Simulation summary

Within optB88-vdW, cubic antiperovskite Sr3SnO (+1.5% shear strain between [110] and [001]) is found to have a strain energy E_s of 0.796 meV/atom and a τ_shear of 0.626 GPa.
PuGa2 in P6/mmm was studied in GGA-PBEsol, where its unit-cell edge length a equals 4.512 Å, its lattice parameter c equals 3.259 Å, its ρ equals 11.09 g/cm3, its mean nearest-neighbor separation equals 2.761 Å, its distance from gallium to the closest atom in its first coordination shell equals 2.605 Å and its maximum first-shell bond length around gallium equals 2.605 Å. Experiment gives it a = 4.248, c = 4.12 Å and a density of 9.77 g/cm³ (AlB2 type, X-ray).
Within r2SCAN+rVV10, Ti2PdNiSi4 in Pm (-3.6% uniaxial strain along [010]) is found to have an atomic volume of 13.6 A^3/atom.
C2H6Cl5SeTa in Cmc21 was studied in HSE06+D3, where its unit-cell edge length a equals 8.177 Å, its b lattice parameter equals 12.14 Å, its lattice parameter c equals 10.95 Å, its ρ equals 2.855 g/cm3, its mean nearest-neighbor separation equals 1.633 Å and its distance from hydrogen to the closest atom in its first coordination shell equals 1.086 Å.
TaRhCoZn in F-43m was studied in PET-OMat-S (machine-learned potential) (remark: without LO-TO splitting), where its highest phonon wavenumber at q = 0 (without LO–TO splitting) equals 202 cm^-1.
C16H11BrO in P21/c (at 1 GPa) was studied in rVV10, where its hole eff. mass (directional harmonic avg.) equals 3.408 mₑ.
SnSeO in P31 (-0.5% biaxial strain in the (0001) plane) was studied in GGA-PBEsol, where its hole eff. mass (directional harmonic avg.) equals 1.354 mₑ, its strain energy E_s equals 0.204 meV/atom and its mean in-plane stress σ_∥ (positive = tensile) equals -0.166 GPa.
BaCeMn2O6 in P4/mmm was studied in r²SCAN, where its atomic volume equals 11.8 A^3/atom.
Within rev-vdW-DF2, 3R-TaSe2 in R3m is found to have a near-Fermi-level density of states (DOS, window half-width ≈ 0.2 eV) of 0.814 states/eV per atom and a Fermi velocity averaged over the Fermi surface of 2.596 10⁵ m/s.
Within vdW-DF2, Au2CuTiTe4 in I-42m is found to have a calculated energy band gap of 0.00 eV.
ordered Cd2SnS1.5Se1.5 in Cm was studied in TM, where its near-Fermi-level density of states (DOS, window half-width ≈ 0.4 eV) equals 0.129 states/eV per atom.
LaRhNiSnSb in P4/nmm was studied in GGA-PBEsol, where its formation energy per atom equals -0.79 eV atom⁻¹.
Ti2Ni4ZnAl in P-3m1 (-3.6% uniaxial strain along [1-100]) was studied in PET-OMat-S (machine-learned potential), where its strain energy E_s equals 9.568 meV/atom and its stress along the uniaxial loading direction (positive for tension) equals -6.573 GPa.
LiCo2IO6 in R3 (+1.5% biaxial strain in the (10-10) plane) was studied in HSE, where its calculated min. direct gap equals 2.258 eV, its strain energy E_s equals 3.166 meV/atom and its mean in-plane stress σ_∥ (positive = tensile) equals 3.593 GPa.
Within EAM (force field), Mo2Co5NiAl4 in I4/mmm (remark: doubtful: it relaxed to a cell whose proportions differ from the given one's by over 8%) is found to have a lowest Γ-point phonon frequency excluding acoustic modes (imaginary reported as negative) of 92.16 cm^-1.
Within GGA-PBEsol, BeHgZn2Se4 in R3m (+2% uniaxial strain along [0001]) (remark: doubtful: the gap is so narrow that the bands may be inverted) is found to have an effective mass of electrons of 0.05 mₑ.
Within GW (G0W0 from PBEsol), 2H-CuAlO2 (+1.6% uniaxial strain along [11-20]) is found to have a calculated min. direct gap of 3.165 eV.
Within r²SCAN, Ti2MnRh2AuGa2 in P-4m2 is found to have a ρ of 10.14 g/cm3, a mean nearest-neighbor separation of 2.607 Å, a unit-cell edge length a of 4.221 Å, a lattice parameter c of 6.366 Å and a ⟨d⟩ from the Au site to its 14 NNs of 2.858 Å.
Within r2SCAN+D3(BJ), Ca2Al2Se3Te2 in P-3m1 is found to have a calculated energy band gap of 2.08 eV.
La2Li3AlGa4 in P-4m2 was studied in SCAN+rVV10, where its near-Fermi-level density of states (DOS, window half-width ≈ 0.2 eV) equals 0.569 states/eV per atom.
C2Cl3N in P21/c (at 1.5 GPa) was studied in r2SCAN+D3(BJ), where its hole eff. mass (directional harmonic avg.) equals 2.879 mₑ.
Within HSE, NaLiVF6 in P312 is found to have a magnetic moment of 0.11 μB per atom.
ordered Hg0.6Zn0.4S0.4Te0.6 in Imm2 was studied in HSE, where its calculated min. direct gap equals 0.625 eV.
GeSe in P63/mmc (+2.4% biaxial strain in the (10-10) plane, other dimensions held) was studied in r²SCAN, where its mean nearest-neighbor separation equals 2.858 Å, its distance from selenium to the closest atom in its first coordination shell equals 2.858 Å and its maximum first-shell bond length around selenium equals 2.896 Å.